Computed values

tetragonal Ru2YSi2 [P4/nmm, No. 129]; r2SCAN; volume 17 Å³/atom
hexagonal ReCa3N3 [P63/m, No. 176]; r2SCAN; volume 17 Å³/atom
rhombohedral BiSc2Se [R-3m, No. 166]; r2SCAN; volume 24 Å³/atom
orthorhombic Au2Be3Ca4N4 [Amm2, No. 38]; r2SCAN; volume 16 Å³/atom
tetragonal Ag2BaGeS4 [I-42m, No. 121]; r2SCAN+rVV10; volume 23 Å³/atom; vs experimental value: volume 23.36 Å³/atom (diffraction)
Ti3VC3N [I4132]; PBEsol; volume 9 Å³/atom
triclinic NaPO3 [P-1, No. 2]; r2SCAN; volume 13 Å³/atom; vs experimental value: NaPO3 (P21/c): volume 13.12 Å³/atom (diffraction)
Cs2Cd6S7 [P42nm]; r2SCAN+rVV10; volume 27 Å³/atom
triclinic Cs6SbTe5O11F7 [P-1, No. 2]; r2SCAN+rVV10; volume 21 Å³/atom
tetragonal CaC2 [I4/mmm, No. 139]; r2SCAN; volume 16 Å³/atom; vs experimental value: CaC2 (P-1): volume 16.32 Å³/atom (diffraction)
orthorhombic Hg3MgSeS3 [Pmm2, No. 25]; r2SCAN+rVV10; volume 26 Å³/atom
triclinic RbKNa2Bi2Si2O13C2 [P-1, No. 2]; r2SCAN+rVV10; volume 14 Å³/atom
tetragonal ReV5Si2 [P-4b2, No. 117]; r2SCAN; volume 13 Å³/atom
trigonal MnF2 [P-3m1, No. 164]; r2SCAN+rVV10; volume 13 Å³/atom; vs experimental value: MnF2 (P42/mnm): volume 13.10 Å³/atom (diffraction)
CsSc2ThTe2 [P-3m1]; r2SCAN; volume 33 Å³/atom
Ti2Si [P-62m]; r2SCAN; volume 16 Å³/atom
monoclinic Sn7InZn8Cu16Te7Se24Cl [Cm, No. 8]; HSEsol; volume 24 Å³/atom
rhombohedral Sc8Ca2N9 [R-3m, No. 166]; r2SCAN; volume 13 Å³/atom
KBiSe2 [R-3m]; r2SCAN; volume 31 Å³/atom; vs experimental value: volume 30.22 Å³/atom (298 K, diffraction)
triclinic GeH2TeO6 [P1, No. 1]; r2SCAN+D4; volume 10 Å³/atom
anosovite-type Ta3N5; r2SCAN+rVV10; volume 13 Å³/atom; vs experimental value: volume 12.82 Å³/atom (diffraction)
orthorhombic Ir2Ru3V [Cmcm, No. 63]; r2SCAN; volume 14 Å³/atom
CuPdO3 [Cmmm]; r2SCANh; volume 10 Å³/atom
tetragonal PtMgSr [P4/nmm, No. 129]; r2SCAN; volume 25 Å³/atom